Task: estimate the r2SCAN result for pyrochlore lutetium pyrogermanate in Fd-3m, no. 227.
Answer: lattice thermal conductivity along the a axis at 300 K from the Boltzmann transport equation with r2SCAN 4.69 W m⁻¹ K⁻¹, b-axis κl at T = 300 K obtained by solving the BTE with the r²SCAN functional 4.69 W m⁻¹ K⁻¹, r2SCAN BTE lattice thermal conductivity along c at 300 K 4.69 W m⁻¹ K⁻¹, phonon mean-free-path at a normalised accumulated thermal conductivity of 0.5 at 300 K (Peierls–Boltzmann equation, r²SCAN) 42.6 nm, direction-averaged phonon thermal conductivity of the isotopically pure crystal at 300 K from the Boltzmann transport equation with r2SCAN 4.71 W m⁻¹ K⁻¹ and four-phonon scattering fraction for heat-carrying modes at 300 K from the Boltzmann transport equation with r2SCAN 11.9 %

Q: What does r2SCAN+U give for Ca2Cr2O5 in Ima2, no. 46?
A: The density is 3.98 g/cm^3 and the energy relative to the most stable decomposition products is 157 meV/atom.

Q: What does r2SCAN+U give for CrVO4-type vanadium(III) phosphate (remark: without scattering by spins)?
A: The r2SCAN+U phonon thermal conductivity in the a direction at 300 K from Boltzmann transport theory is 25.70 W m⁻¹ K⁻¹, the b-axis lattice thermal conductivity κl at T = 300 K from Boltzmann transport theory at the r²SCAN+U level is 19.68 W m⁻¹ K⁻¹, the r²SCAN+U Boltzmann transport lattice thermal conductivity κ_lat along [001] at 300 K is 18.22 W m⁻¹ K⁻¹, the largest principal value of the r2SCAN+U BTE lattice thermal conductivity tensor at 300 K is 25.70 W m⁻¹ K⁻¹ and the directionally averaged isotopically pure lattice thermal conductivity κ_lat at 300 K from the Boltzmann transport equation with r²SCAN+U is 21.22 W m⁻¹ K⁻¹.

Q: What does Boltzmann equation in r2SCAN, with Ba's mass set to 40.1 give for BaGa4O7 in C2/c (temperature: 300, mass of: Ba, mass: 40.1)?
A: The r2SCAN Boltzmann-transport lattice thermal conductivity κ_lat at 300 K, averaged over x, y and z, with the mass of one element artificially changed is 5.54 W m⁻¹ K⁻¹, the maximum directional κL at 300 K from the r2SCAN phonon Boltzmann transport equation with one element's mass modified is 7.64 W m⁻¹ K⁻¹, the lowest directional κL at 300 K (r2SCAN, phonon BTE, mass of one element altered) is 4.39 W m⁻¹ K⁻¹, the κL,max/κL,min at 300 K (r²SCAN, BTE, mass of one element modified) is 1.74, the isotopically pure average lattice thermal conductivity at 300 K (r2SCAN, BTE, one element's mass changed) is 5.56 W m⁻¹ K⁻¹ and the mean relative phonon linewidth at 300 K (BTE, r2SCAN, one element's mass changed) is 1.82 %.

Task: estimate the Boltzmann equation in r2SCAN+U result for GdCuO2 in R-3m, no. 166 (remark: without scattering by spins).
Answer: κL,max/κL,min (r2SCAN+U, 300 K) 1.03, smallest principal value of the r2SCAN+U lattice thermal conductivity tensor at 300 K 17.85 W m⁻¹ K⁻¹ and directionally averaged κL at 300 K (BTE, r2SCAN+U) 18.03 W m⁻¹ K⁻¹

Task: estimate the the Bethe-Salpeter equation for an X-ray absorption spectrum (on r2SCAN's bands) result for LuYO2(O2) in P3m1, no. 156 (remark: at one of O's 4 sites).
Answer: σ_abs at the first O K-edge XAS peak (BSE) 1.27 Mb

Task: estimate the r2SCAN+U with the gap of HSE06, with independent particles result for BaNi4O8 in R-3m, no. 166.
Answer: film k at 193 nm 1.05 and real part of the film's complex refractive index at 193 nm 1.33

Q: What does TASK give for Sr2In2S5 in P-3m1, no. 164?
A: The calculated direct–fundamental bandgap difference (TASK) is 0.00 eV.

Q: What does r2SCAN give for HfZr2C2 in Fddd, no. 70?
A: The shear modulus μ is 115 GPa and the tensile modulus is 282 GPa.

Q: What does r2SCAN+U give for LiCr(CO3)2 in R-3, no. 148 (remark: the magnetic order is undecided)?
A: The magnetic moment per atom is 0.30 μB/atom.

Task: estimate the r2SCAN result for the (130) surface of ScNiCu in Cmcm (no spin).
Answer: surface energy σ 1.51 J/m²

Task: estimate the r2SCAN result for Mn4FeGe3 in P-31m, no. 162.
Answer: max. atomic moment 3.45 μB, μ_0M_s 1.58 T, magnitude of the spin polarisation P at the Fermi energy 15 % and energy of the lowest non-ferromagnetic order relative to the ferromagnetic state 90 meV per magnetic atom
Experimentally, Mn0.8Fe0.2Ge0.6 (alloy, P63/mcm) has a saturation moment per atom of 1.469 μB (saturation moment per metal atom).

Task: estimate the r2SCAN result for antiperovskite Ca3BiN.
Answer: ion-clamped dielectric constant (r²SCAN) 9.68

Task: estimate the HSE06 result for Sr3Ga2O6 in Pbcn, no. 60.
Answer: calculated smallest direct band-gap energy Eg,dir 4.11 eV

Q: What does r2SCAN give for Hg2ZnTe3 in Cc, no. 9?
A: The ΔEf is -0.32 eV per atom.

Task: estimate the G0W0@r2SCAN result for Sc5AsS4 in Immm.
Answer: G0W0 quasiparticle lifetime of electrons 2 eV above the Fermi level 2.4 fs, electron IMFP at 2 eV (G0W0) 0.5 nm, electron IMFP at 5 eV (G0W0) 0.4 nm, quasihole lifetime at 2 eV from one-shot GW 7.6 fs and G0W0 hole inelastic mean free path at 2 eV 3.04 nm